Computed values

orthorhombic Sr₂Bi₂O₇ (space group Imma, #74) (-1% (010) biaxial strain) was studied in HSE06, where its calculated direct band gap equals 2.046 eV, its E(ε) − E(0) equals 1.978 meV atom⁻¹ and its mean in-plane stress (negative in compression) equals -2.121 GPa.
When BN (hexagonal (h-BN), P63/mmc) is measured, the smallest direct gap is 6.45 eV (film, doped, 300 K, photocurrent excitation spectroscopy). Within sX-LDA, r-boron nitride (space group R3m, #160) (uniaxial strain ∥ [112̄0]: -2%) is found to have a calculated direct band gap of 5.913 eV.